| compound | space group | system | lab value | theory | remark | volume per atom [Å3/atom] |
|---|---|---|---|---|---|---|
| wurtzite CdO | - | - | CdO (Fm-3m): volume = 12.95 Å³/atom (diffraction) | r²SCAN | - | 16.2 |
| orthorhombic Nb3RuCN2 | Immm, No. 71 | - | - | MACE-MPA-0 (machine-learned potential) | - | 11.8 |
| Mg2YCo2 | I4/mmm | - | - | HSE06 | - | 20.2 |
| trigonal NiAuSn2 | P-3m1, No. 164 | - | - | r2SCAN+rVV10 | - | 19.3 |
| chalcopyrite BeGeN2 | - | - | - | rMS-RPBEl | - | 9.3 |
| orthorhombic AgTaS3 | Cmcm, No. 63 | - | volume = 18.39 Å³/atom (diffraction) | r²SCAN | - | 18.6 |
| hexagonal SnSe | P63mc, No. 186 | - | SnSe (Fm-3m): volume = 27.27 Å³/atom (diffraction) | optPBE-vdW | - | 31.0 |
| tetragonal AgRu7 | P4/mmm, No. 123 | - | - | HSE06 | - | 13.8 |
| trigonal Ta4NbMoC3 | P3m1, No. 156 | - | - | N12 | - | 13.3 |
| rock salt HgO | - | - | HgO (Imm2): volume = 16.13 Å³/atom (diffraction) | LDA | - | 13.6 |
| La2ZnSi | Pmc21 | - | - | PBEsol | - | 25.4 |
| CaSrGaSi | Amm2 | - | - | PET-MAD-S 1.6 (machine-learned potential) | - | 27.3 |
| monoclinic Ti2Al3 | C2/m, No. 12 | - | - | SevenNet-l3i5 (machine-learned potential) | doubtful: it relaxed to a cell whose proportions differ from the given one's by over 8% | 16.0 |
| Ga3AlN4 | Pmm2 | - | - | r²SCAN | - | 11.1 |
| cubic PbCl2 | Fm-3m, No. 225 | - | PbCl2 (Pnma): volume = 25.91 Å³/atom (diffraction) | PET-OMat-S (machine-learned potential) | - | 29.4 |
| LaAgN | P4/nmm | - | - | PBEsol | - | 17.9 |
| TaNb3Se2 | P4mm | - | - | SCAN+rVV10 | - | 19.0 |
| CaC2-type YC2 | - | uniaxially strained by -1% along [110] | unstrained YC2 (I4/mmm): volume = 13.95 Å³/atom (diffraction) | r²SCAN | - | 13.8 |
| tetragonal RbLiTe | P4/nmm, No. 129 | - | - | PET-OMat-S (machine-learned potential) | - | 33.0 |
| monoclinic Y2AgF8 | C2/m, No. 12 | - | - | HSE06 | - | 14.8 |
| tetragonal TiCuAl5 | P4/mmm, No. 123 | - | - | SCAN | - | 15.5 |
| rhombohedral CdCrF6 | R-3, No. 148 | - | volume = 13.42 Å³/atom (diffraction) | HSE06 | - | 14.7 |
| MgScCuSn | F-43m | - | - | BLYP | - | 20.3 |
| GdSnS | P4/nmm | - | - | HSE06 | - | 28.6 |
| tetragonal Sr4OSe3 | P4/mmm, No. 123 | - | - | r²SCAN | - | 28.0 |
| Br | R-3m | - | Br (Cmce): volume = 31.89 Å³/atom (5 K, diffraction) | HSE06+D3 | - | 40.2 |
| orthorhombic Ba2SnGe | Amm2, No. 38 | +0.75% equibiaxial strain in (001) | - | optB88-vdW | - | 38.2 |
| rhombohedral LiInSe2 | R-3m, No. 166 | - | - | r²SCAN | - | 21.6 |
| MgCdZnTe3 | P63mc | - | - | PET-OMAD-S (machine-learned potential) | - | 31.8 |
| orthorhombic WTiRuNi | Pmmm, No. 47 | - | - | SCAN | - | 13.6 |
| orthorhombic LaYPdGa | Amm2, No. 38 | - | - | optB88-vdW | - | 25.0 |
| rhombohedral Ga4PAs2Sb | R3m, No. 160 | - | - | MACE-MPA-0 (machine-learned potential) | - | 24.4 |